We ran PBE+D3 on a free-standing 2D crystal of ordered In₀.₅Ga₀.₅S₀.₅Se₀.₅ (R3m) (1 layer thick) and found that its calculated direct gap E_g,dir is 2.123 eV.
Experimentally, ClK (Fm-3m) has a volume of 30.94 Å³/atom (diffraction). We ran DFT (PBE) on CsCl-type ClK and found that its average volume per atom is 28.2 Å³/atom.
When a neutral C vacancy (site 5 of 8) in SnSi7C8 (Cm) (32-atom cell) is calculated with DFT (LDA), the calculated largest spacing between adjacent energy levels near the Fermi level is 0.330 eV and the calculated E_LUMO − E_HOMO is 0.237 eV.
When a free-standing 2D crystal of 2H-NbS₂ (number of layers: 2) is calculated with rev-vdW-DF2, the work function Φ is 6.30 eV.
Measurements on bulk InN (wurtzite, P63mc) find a band gap of 0.7 eV (298 K, approximate). When the (10-10) facet of InN (t_film = 6.1 Å) is calculated with hybrid DFT (HSE06), the calculated band gap is 1.34 eV.
When the (1 1 0) facet of InN₃ScY (I4mm) (t_film = 4.7 Å) is calculated with DFT (r2SCAN), the mean NN distance is 2.227 Å, the separation of the film's two opposite outermost atomic planes is 2.458 Å and the smallest interatomic separation is 2.098 Å.
We ran DFT (PBE) on the point defect V_Al⁰ (next to 4 N) in Al₂AsGa₂N₃ (Cm) (simulation box of 32 atoms) and found that its DOS within ~0.4 eV of E_F is 0.198 states/eV per atom.
We ran DFT (PBE) on a (11-20)-cut slab of NNb (thickness of about 8 Å, with substitution of the outermost Nb by Ta) and found that its work function Φ is 4.16 eV.